First-principles data

| crystal | space group | case | method | remark | result | measured |
|---|---|---|---|---|---|---|
| L12 TiPd$_3$ | No. 221 | (111)-plane biaxial strain: +1.2% | DFT-PBEsol | - | energy relative to the unstrained cell 5.054 meV/atom; mean in-plane stress, positive in tension 4.700 GPa | - |
| C$_{10}$H$_8$Br$_2$Cl$_2$N$_2$Pd | No. 2 | pressurized to 1 GPa | r²SCAN+D3(BJ) | - | lattice constant a 5.076 Å; lattice constant b 7.066 Å; lattice constant c 9.213 Å; density 2.571 g/cm³; mean distance to the nearest neighbour 1.325 Å; shortest distance from H to its first shell of neighbours 1.079 Å | C10H8Br2Cl2N2Pd (P-1): a = 5.465, b = 6.96, c = 9.592 Å (150 K, X-ray diffraction, on the paper's own axes) |
| In$_4$AlN$_4$Sb | No. 160 | (0001)-plane biaxial strain: +2% | PET-MAD-S 1.6 (machine-learned potential) | - | energy relative to the unstrained cell 9.199 meV/atom; mean in-plane stress, positive in tension 4.089 GPa | - |
| Co$_6$SiSb | No. 123 | - | DFT (r2SCAN) | - | magnetic moment 0.73 μB/atom | - |
| TiAg | No. 123 | - | EAM (force field) | - | bulk modulus 113 GPa | - |
| Cd$_2$TiO$_4$ | No. 95 | - | MACE-MPA-0 (machine-learned potential) | - | elastic constant C44 59.25 GPa; Poisson's ratio (Hill average) 0.359; longitudinal speed of sound in a polycrystal 5.650 km/s; transverse speed of sound in a polycrystal 2.651 km/s; elastic Debye temperature 372.9 K | - |
| Ti$_5$Ir$_4$Al | No. 123 | - | r²SCAN-L | - | reflectance at 589 nm 48.41 %; refractive index at 589 nm 3.850; extinction coefficient at 589 nm 2.516; refractive index at 193 nm 1.292; extinction coefficient at 193 nm 2.393 | - |
| C$_6$H$_{10}$Cl$_4$N$_4$Ni | No. 2 | - | HISS | - | theoretical smallest direct gap 4.732 eV | - |
| MgMnCoPt | No. 216 | - | hybrid DFT (HSE06) | - | theoretical band gap 0.00 eV | - |
| CsGeO | No. 139 | - | MACE-MPA-0 (machine-learned potential) | doubtful: it relaxed to a cell whose proportions differ from the given one's by over 8% | lowest optical phonon at the zone centre (negative if imaginary) -67.27 cm⁻¹ | - |
| PdNi$_5$ | No. 189 | - | DFT-PBEsol | - | formation energy 0.06 eV/atom | - |
| CCl$_3$F$_3$Ge | No. 12 | - | rVV10 | - | formation energy -1.30 eV/atom | - |
| Ca$_2$Au$_4$GaGe$_3$ | No. 115 | uniaxial strain ε = -0.5% along [001] | DFT (LDA) | - | density of states within about 0.2 eV of the Fermi level 0.422 states/eV per atom | - |
| GaAl$_4$As$_4$Sb | No. 44 | (001)-plane biaxial strain: -0.75% | MACE-MPA-0 (machine-learned potential) | - | volume 24.3 Å³/atom | - |
| LiZrRhSn | No. 216 | - | hybrid DFT (HSE06) | doubtful | hole mass (harmonic mean over directions) 0.624 m_e | - |
| HfZr$_2$N | No. 36 | (010)-plane biaxial strain: -4.5% | DFT-PBEsol | - | theoretical band gap 0.00 eV | - |
| PbHgTe$_2$ | No. 5 | - | DFT-PBEsol | - | energy relative to the C2/m order 0.236 meV/atom | - |
| Co3Si | Pm-3m | spins ferromagnetic | MS1 | - | magnetic moment 0.85 μB/atom | - |
| monoclinic C12H8AgN5O3 | C2, monoclinic | - | r²SCAN+D3(BJ) | - | volume 10.7 Å³/atom | volume 11.46 Å³/atom (293 K, diffraction) |
| Sc$_3$PtMn$_2$ | No. 123 | - | MACE-MPA-0 (machine-learned potential) | - | bulk modulus 77 GPa | - |
| bismuth trifluoride (BiF$_3$) | No. 194 | pressurized to 2.5 GPa | DFT (r2SCAN) | - | onset of strong absorption (10 per μm) 5.965 eV; reflectance at 589 nm 10.17 %; refractive index at 589 nm 1.937; extinction coefficient at 589 nm 0.000; refractive index at 193 nm 2.841; extinction coefficient at 193 nm 0.965 | BiF3 (cubic, Fm-3m) at ambient pressure: refractive index 1.74 (at 589 nm) |
| FeMoS4Cl | P4/nmm | - | hybrid DFT (HSE06) | doubtful: it includes the strain energy of another functional's geometry | formation energy -0.31 eV/atom | - |
| KInTe | No. 63 | - | DFT-PBEsol | - | volume 35.6 Å³/atom | - |
| HfZr$_2$CoNi$_2$Al$_3$ | No. 38 | (001)-plane biaxial strain: +1% | optB88-vdW | - | theoretical band gap 0.00 eV | - |
| MoIr$_3$Mn$_2$ | No. 12 | - | DFT-PBEsol | not the ground state | density 16.24 g/cm³; mean distance to the nearest neighbour 2.612 Å; lattice constant a 8.741 Å; lattice constant b 2.662 Å; lattice constant c 7.581 Å; β of the conventional cell 114.9 ° | - |
| SbB$_4$N$_5$ | No. 82 | - | DFT (r2SCAN) | - | hole mass (harmonic mean over directions) 1.318 m_e | - |
| InZnVF$_6$ | No. 149 | ferromagnetic | WC | - | theoretical band gap 0.00 eV | - |
| B$_4$PBiSb$_2$ | No. 25 | - | PET-MAD-S 1.6 (machine-learned potential) | - | lowest optical phonon at the zone centre (negative if imaginary) 86.67 cm⁻¹ | - |
| Lu$_2$Sc$_3$Ga$_2$N$_7$ | No. 107 | - | MACE-MPA-0 (machine-learned potential) | without LO-TO splitting | highest zone-center phonon 655 cm-1 | - |
| Mg$_6$SnSiNF | No. 216 | - | vdW-DF3-opt1 | - | volume 16.4 Å³/atom | - |
| SrMg$_2$Te$_3$ | No. 164 | - | DFT (r2SCAN) | - | density 4.816 g/cm³; mean distance to the nearest neighbour 3.049 Å; lattice constant a 4.372 Å; lattice constant c 10.81 Å; mean distance from the Mg site to its 6 nearest neighbours 3.015 Å | - |
| Ta$_3$W$_2$CN$_4$ | No. 156 | - | SG4 | - | volume 10.5 Å³/atom | - |